{"compound": "B1 TaC", "system": "-0.8% biaxial strain in the (001) plane", "measured": "unstrained TaC (Fm-3m): volume 11.04 Å³/atom (diffraction)", "method": "DFT-PBEsol", "volume [Å³/atom]": 10.8}